| formula | space group | case | measured | theory | remark | result |
|---|---|---|---|---|---|---|
| BaSrZn2O2S2 | Amm2 | - | - | HSE06 | - | computed band-gap energy 3.46 eV |
| EuZnAlP2 | Cm | - | - | SevenNet-l3i5 (machine-learned potential) | doubtful: it relaxed to a cell whose proportions differ from the given one's by over 8% | ΔE relative to the P21/m configuration 6.639 meV atom⁻¹ |
| HfWSe5 | I4mm | - | - | AM05 | - | density of states N(E) averaged over approximately EF ± 0.2 eV 0.549 states/eV per atom |
| HfWO4 | Pc | +3.6% shear strain between [001] and [010] | - | SevenNet-0 (machine-learned potential) | - | strain-induced change in total energy 1.733 meV atom⁻¹; σ_shear 1.570 GPa |
| CoO | #119 | - | CoO (Fm-3m): volume = 9.65 Å³/atom (diffraction) | PBE | - | mean atomic volume 11.4 Å³ per atom |
| WMoIr3Al7 | #149 | - | - | MACE-MPA-0 (machine-learned potential) | - | isotropic shear modulus μ (Hill approximation) 68.61 GPa; VRH Young's modulus 181.8 GPa; stiffness matrix element C11 266.1 GPa; stiffness matrix element C12 149.7 GPa; stiffness matrix element C13 113.3 GPa; stiffness matrix element C33 274.9 GPa |
| Sn3GeO8 | Immm | - | - | rigid-ion Morse (force field) | - | mean atomic volume 11.3 Å³ per atom |
| GeSiO4 | #65 | - | - | PBE | - | mean atomic volume 8.9 Å³ per atom |
| TiSSe | - | atomically thin sheet | - | vdW-DF-C09 | - | direction-averaged hole mass mh (harmonic mean) 0.396 m0 |
| HfZrNbS6 | #156 | shear strain of +3.6% between the [1-100] and [11-20] directions | - | PBE+D3(BJ) | - | mean nearest-neighbour distance 2.508 Å; shortest Hf–neighbor distance in the first coordination shell 2.507 Å; maximum first-shell Hf–neighbour separation r_max 2.534 Å |
| LiBiPb2O6 | #146 | - | - | HSE06@PBE | - | computed lowest direct bandgap 2.143 eV |
| LuF3 | P-3m1 | -2.4% uniaxial strain along [0001] | - | SevenNet-0 (machine-learned potential) | - | strain-induced change in total energy 8.103 meV atom⁻¹; longitudinal stress in uniaxial tension (+) or compression (−) -8.174 GPa |